Calculated properties

Cu2O (Pn-3m), (111) surface, 5.0 Å film
functional: HSE03
ionisation energy: 5.94 eV
measured: ionisation energy 5.62 eV (cuprite, simple cubic, (111) face, 300 K, photoemission with 6 eV laser light)